Simulation summary

- Zr4CrGa3 in I4/mcm: GGA-PBE unit-cell parameter a 10.67 angstrom, c lattice constant 5.285 angstrom
- ordered W0.25Mo0.75S2 in P-6m2: optB88-vdW computed band gap 0.78 eV
- Cs3IBr2 in P-6m2: r²SCAN computed band gap 4.27 eV
- Sc2S2Se in I-4m2: LDA E_form -1.71 eV per atom
- hexagonal epsilon-NbN: r²SCAN mean atomic volume 10.8 Å^3/atom [observed: NbN (Fm-3m): volume 10.47 Å³/atom (diffraction)]
- t-HfO2, +0.5% biaxial strain in the (001) plane: GGA-PBEsol computed direct band gap 4.606 eV [observed: unstrained HfO2 (monoclinic, P21/c): smallest direct gap 5.61 eV (powder, 300 K, diffuse reflectance)]
- Mg6SiO8 in P63mc: r²SCAN (remark: doubtful: it includes the strain energy of another functional's geometry) E_form -2.37 eV per atom
- CaMn2Sb2 in P-3m1: LDA net spin moment 0.00 μB per atom
- Ce2HfO6 in I4/mmm: GGA-PBE (remark: doubtful: it includes the strain energy of another functional's geometry) energy difference ΔE with respect to the P-3m1 phase 19.02 meV/atom
- CoPd in Pm, +4.5% shear strain between [001] and [010]: GGA-PBE N(E) within ~0.2 eV of EF 1.006 states/eV per atom, spin polarization near EF -72.47 %, maximum atom-resolved spin moment 1.925 μB [observed: unstrained CoPd (phase not stated): ordered moment 1.97 μB (for Co, neutron diffraction)]
- HfMoS3 in P21/m: LDA N(E) within ~0.2 eV of EF 0.277 states/eV per atom
- Al3AsSb2 in P3m1: PET-OMAD-S (machine-learned potential) frequency of the lowest Γ-point optical mode (negative values denote imaginary frequencies) 44.33 cm^-1